According to rVV10, Sn2ZrF8 in C2/m has a directionally averaged hole effective mass (harmonic mean) of 1.045 m₀. At the PET-MAD-S 1.6 (machine-learned potential) level, hafnium molybdenum tungsten nitride (Hf$_3$Mo$_2$WN$_6$) in R32, no. 155 shows a heat of formation of -0.96 eV/atom. At the HSE06 level, hafnium vanadium nitride (Hf$_2$VN$_3$) in Immm, no. 71 shows a frequency of the lowest Γ-point optical mode (negative values denote imaginary frequencies) of 142.4 1/cm. At the HSE06 level, yttrium indium gallium nitride (YIn$_3$GaN$_5$) in R3m, no. 160 shows a frequency of the lowest Γ-point optical mode (negative values denote imaginary frequencies) of 42.11 1/cm. At the PBEsol level, the Ti-Zn-Al-Cd compound Ti$_6$Zn$_4$AlCd in C2/m, no. 12 shows a Cd–neighbour distance averaged over the 12 closest atoms of 2.821 angstrom and an Al–neighbour distance averaged over the 12 closest atoms of 2.799 angstrom. According to r2SCAN, the Cu-Ga-Al compound CuGaAl$_2$ in Cmcm, no. 63 has an electrical resistivity at 300 K of 13.3 μΩ-cm. According to PBEsol, the Ag-Au-Sn compound AgAuSn in F$\bar{4}$3m, no. 216 (remark: without LO-TO splitting) has a maximum zone-center phonon frequency (no LO-TO splitting) of 141 1/cm. According to HSE06, rock-salt CdS in Fm-3m (+0.5% biaxial strain in the (110) plane) has a theoretical energy band gap of 1.19 eV. In experiments on unstrained CdS (hexagonal), the band gap is 2.5 eV (direct, bulk). At the HSEsol level, hexagonal FeGe in P6/mmm (-3.6% uniaxial strain along [1-100]) shows a volume of 14.6 A^3/atom. When unstrained FeGe (P213) is measured, the volume is 12.89 Å³/atom (diffraction). According to PBEsol, barium silver silicide (BaAgSi$_3$) in I4mm, no. 107 has a heat of formation of -0.30 eV/atom. At the PET-OMat-S (machine-learned potential) level, the Ti-V-Ni-Pd compound Ti$_5$VNiPd in Pmm2, no. 25 (+4.5% biaxial strain in the (100) plane) shows a volume of 16.0 A^3/atom. According to OFR2, TeO3 in R-3c (+2% uniaxial strain along [0001]) has a theoretical energy band gap of 1.30 eV. In experiments on unstrained TeO3 (VF3-type rhombohedral (phase I, beta-TeO3), R-3c), the band gap is 3.25 eV (powder). According to PBEsol, BaRu2O6 in P-31m has a frequency of the lowest Γ-point optical mode (negative values denote imaginary frequencies) of 60.62 1/cm. According to r2SCAN, PbGe$_2$Br$_6$ in C2/m, no. 12 has a volumetric mass density of 3.232 g/cm³, an avg. NN distance r$_{NN}$ of 2.593 angstrom, a lattice parameter a of 14.92 angstrom, a β (conventional cell) of 106.9 degrees and an average distance from the Br site to its first coordination shell of 2.547 angstrom. At the PET-MAD-S 1.6 (machine-learned potential) level, Ca$_2$CN$_2$BrI in Cm, no. 8 shows a volume of 23.2 A^3/atom. At the r2SCAN level, YAcNa$_2$TeS$_3$ in Pm, no. 6 shows an ω$_{max}$(Γ) of the simulation cell of 257.2 1/cm and an enthalpy of mixing ΔH$_{mix}$ from the P2/m end members Na$_2$AcYS$_4$ and Na$_2$AcYTe$_4$ of 8.936 meV per atom.